DFT results

Calculations on a two-dimensional (2D) nanosheet of MoWS4 with HSE06@PBE yield an EA of 3.62 eV.
Calculations on the (10-10) surface of MoP (molybdenum phosphide) in P6_3/mmc, #194 (film thickness 8.3 Å) with MACE-MPA-0 (machine-learned potential) yield a specific surface energy of 1.65 J/m^2.
With PET-OMat-S (machine-learned potential), we obtain for the (001) surface of CrSi in P213 (9.2 Å film) a specific surface energy of 2.16 J/m^2.
Calculations on a (110)-oriented CoNiB surface in Fmmm, #69 (film thickness 7.2 Å) with DFT-PBE yield a nearest-neighbor distance averaged over all atoms of 2.031 Å, a geometric slab thickness excluding atomic radii of 6.437 Å and a shortest interatomic contact of 1.973 Å.
Calculations on a neutral Hg monovacancy in Hg2ZnTe3 in C2, #5 (biaxial ε∥ = -2%, (100) plane in the ordered lattice's basis, cell size 24 atoms, μi at pure-element values) with PET-MAD-S 1.6 (machine-learned potential) yield an E_form of 0.87 eV.
With TPSS, we obtain for a substitutional Se impurity at the S site (site 3 of 6) in HgZnS2 in Cm, #8 (1/18 substitution) (remark: doubtful: it includes the strain energy of another functional's geometry) a substitution energy of -0.02 eV.
With DFT-PBEsol, we obtain for zinc-blende AlAs in F-43m a D_calc of 3.691 g/cc and an average distance between Al and its 4 nearest neighbours of 2.460 Å. Measurements on it find a density of 3.7 g/cm³.
Calculations on YSc3AlN5 in Cm, #8 with SevenNet-0 (machine-learned potential) yield a formation energy from the elements of -1.68 eV/atom.
With DFT-PBE, we obtain for a (100)-oriented CaPd2As2 surface in I4/mmm, #139 (film thickness 8.7 Å) a vacuum work function of 4.14 eV.
With DFT-PBE, we obtain for the (111) surface of L12 FeNi3 in Pm-3m (8.1 Å film) a vacuum work function of 4.75 eV.
With HSE06@PBE, we obtain for a two-dimensional (2D) nanosheet of 2H-gallium(II) sulfide (1 ML) an EA of 3.48 eV.
With PET-OMat-S (machine-learned potential), we obtain for the (100) surface of TaTe4 (tantalum tetratelluride) in P4/mcc, #124 (film thickness 19.8 Å) a specific surface energy of 0.02 J/m^2.
Calculations on a neutral Zr monovacancy in HfZr in R-3m, #166 (Zr-rich limit, 32-atom supercell) with DFT-PBEsol yield an E_form of 2.18 eV.
With DFT-PBE, we obtain for a neutral F vacancy (2-fold site) in K2NiF4 in I4/mmm (28-atom cell, from the pure elements) an E_form of 4.68 eV.
With hybrid DFT (HSE06), we obtain for AsTaO4 in Pnna, #52 a calculated energy band gap of 4.22 eV.
With DFT (LDA), we obtain for the (110) surface of rock-salt ZrN in Fm-3m (8.0 Å film) an average DOS within approximately ±0.2 eV of the Fermi level of 0.525 states/eV per atom.
Calculations on Bi4O4IBr3 in Pm, #6 with DFT (r2SCAN) yield a D_calc of 7.474 g/cc, a nearest-neighbor distance averaged over all atoms of 2.472 Å, a cell parameter a of 7.477 Å, a b-axis length of 3.952 Å, a cell length c of 9.523 Å and a β angle of the conventional unit cell of 90.34 °.
Calculations on a (100)-oriented TiNbP2 surface in Imm2, #44 (film thickness 9.9 Å) with rev-vdW-DF2 yield a calculated energy band gap of 0.00 eV.
Calculations on a (001)-oriented MgAg2 surface in Cmcm, #63 (film thickness 11.9 Å) with EAM (force field) yield a specific surface energy of 0.73 J/m^2.
With SevenNet-l3i5 (machine-learned potential), we obtain for a (100)-oriented PtPdSi surface in I-4m2, #119 (film thickness 4.0 Å) (remark: doubtful) a specific surface energy of 1.22 J/m^2.
Calculations on the (100) surface of ZrTiO4 in I-4m2 (3.9 Å film) with DFT-PBE yield a calculated energy band gap of 3.60 eV. When bulk ZrTiO4 (alloy, Pbcn) is measured, the band gap is 3.65 eV (diffuse reflectance at room temperature).
With vdW-DF-C09, we obtain for a (010)-oriented Cu2InAlO4 surface in C2/m, #12 (film thickness 6.1 Å) an EA of 4.42 eV.
With HSE06+D3(BJ), we obtain for a (110)-oriented NaCl-type strontium telluride surface (film thickness 4.7 Å) an EA of 2.13 eV. In the lab, SrTe (Fm-3m) shows an electron affinity of 2.4 eV (temperature dependence of conductivity and thermionic emission).
With DFT-PBE, we obtain for a (010)-oriented CoPtAl2 surface in Pmc2_1, #26 (film thickness 15.5 Å) a calculated energy band gap of 0.00 eV.
With DFT-PBE, we obtain for a substitutional Ta impurity at the Zr site in tetragonal zirconia (1/8 substitution) (remark: doubtful: it includes the strain energy of another functional's geometry) a substitution energy of 3.36 eV.
Calculations on the (11-20) surface of Pb2SSe in R-3m (4.3 Å film) with DFT-PBE yield an IP of 4.82 eV.
With vdW-DF-cx, we obtain for a two-dimensional (2D) nanosheet of VSe2 (vanadium diselenide) in P-3m1, #164 (4L) a magnetic moment of 0.13 μ_B/atom.
With r2SCAN+rVV10, we obtain for a (110)-oriented xenotime-type scandium phosphate surface (film thickness 4.7 Å) an EA of 3.51 eV.
Calculations on Hf2AsO2Br in P2_1, #4 with MACE-MPA-0+D3(BJ) (machine-learned potential) yield a compression modulus of 127 GPa.
With DFT-PBE, we obtain for Al3As2P in Cmc21 a mean electronic dielectric constant ε∞ of 9.043.
Calculations on Y substituting for Ti (site 3 of 3) in Be4HfTi3Si4 in P2/m (1 in 6) with DFT-PBE (remark: doubtful: it includes the strain energy of another functional's geometry) yield a substitution energy of 0.40 eV.
Calculations on a two-dimensional (2D) nanosheet of P2Se3 (diphosphorus triselenide) in P2_1/c, #14 (1 ML) with PBE+D4 yield an IP of 5.43 eV.